Superconducting temperature, by material and method

LaPd2Ge2 (I4/mmm): calculated: r²SCAN 2.2 K; r²SCAN, by McMillan's formula 2.4 K; r²SCAN, by Allen and Dynes formula 2.5 K | lab: 1.1 K (at the onset of the transition, from the heat capacity, on a polycrystal)
KHg2 (Imma): calculated: isotropic Eliashberg theory in PBEsol 1.7 K; anisotropic Eliashberg theory in PBEsol 2.2 K | lab: 1.2 K
ThIrSi3 (I4mm): calculated: PBEsol with spin–orbit coupling 0.78 K; PBEsol with spin–orbit coupling, by Allen and Dynes formula 0.97 K; r²SCAN, by Allen and Dynes formula 2 K; r²SCAN, by McMillan's formula 1.9 K; PBEsol with spin–orbit coupling, by McMillan's formula 0.95 K; r²SCAN 1.6 K | lab: 1.75 K (tI10)
C14 CeOs2: calculated: PBEsol with spin–orbit coupling 1.6 K; PBEsol with spin–orbit coupling, by Allen and Dynes formula 1.8 K; PBEsol with spin–orbit coupling, by McMillan's formula 1.8 K | lab: 1.1 K (C14 (hexagonal Laves, MgZn2 type), powder, midpoint of transition, ac magnetic susceptibility)